DFT results

Within GGA-PBEsol, BaLuTe2Br (P4/mmm) is found to have a lowest optical phonon frequency at Γ (imaginary shown as negative) of -39.23 cm⁻¹.
Within PET-OMat-S (machine-learned potential), Pt4Al (I4/m) is found to have a volume per atom of 15 Å³/atom.
MnTe2 (Fd-3m) was studied in DFT-LDA (remark: doubtful: differences from other cells or methods may come from unequal k-meshes, smearings or other settings), where its electron spin polarization in an energy window around E_F equals -4.56 %.
Within PET-OMat-S (machine-learned potential), Pu3Ga (P4mm) is found to have a heat of formation of -0.2 eV per atom. Measurements on Pu3Ga (Pm-3m) find a formation enthalpy of -158.2 kJ/mol (solution calorimetry).
ZrGeO4 (I41/a) (-1% biaxial strain in the (001) plane) was studied in rigid-ion Morse (force field), where its volume per atom equals 10 Å³/atom. Experimentally, unstrained ZrGeO4 (I41/a) has a volume of 10.41 Å³/atom (diffraction).
Within GLLB-SC, Cd3Be2S5 (Imm2) is found to have an effective mass of electrons of 0.25 m_e.
Within SevenNet-0 (machine-learned potential), Co5Ni3Fe2 (Amm2) is found to have a lowest optical phonon frequency at Γ (imaginary shown as negative) of 67.88 cm⁻¹.
Within MACE-MPA-0 (machine-learned potential), MnFe2PtCo2 (P4mm) is found to have a heat of formation of -0.1 eV per atom.
Within rev-vdW-DF2, Cu2MoCl6 (R-3) (+1.5% biaxial strain in the (0001) plane, other dimensions held) is found to have a net magnetic moment μ of 0.2 μ_B/atom.
Y2FeCoGe4 (C2) was studied in r2SCAN meta-GGA, where its volume per atom equals 18 Å³/atom.
Within HISS+SOC, Ta5Sb (Cmmm) (remark: doubtful: it includes the strain energy of another functional's geometry) is found to have an E − E(P2/m) of -0.87 meV per atom.
Cs2KRhF6 (Fm-3m) was studied in HSE06 hybrid DFT, where its calculated energy gap equals 4.7 eV.
Within GGA-PBEsol, Hf5TiRh8In2 (P2/m) is found to have a mean density of states in a window of roughly ±0.4 eV centred on E_F of 0.732 states/eV per atom.
BaInAlO4 (I4mm) was studied in SCAN+rVV10, where its volume per atom equals 13 Å³/atom.
Within rVV10, Hf4Se7Te (P3m1) (-4.5% biaxial strain in the (0001) plane, other dimensions held) is found to have a mean density of states in a window of roughly ±0.4 eV centred on E_F of 0.204 states/eV per atom, a strain-induced change in total energy of 44.32 meV per atom and a mean in-plane stress σ_∥ (positive = tensile) of -6.549 GPa.
Within PBEsol+SOC, Rh2CoPb (I4/mmm) is found to have a net magnetic moment μ of 0.6 μ_B/atom.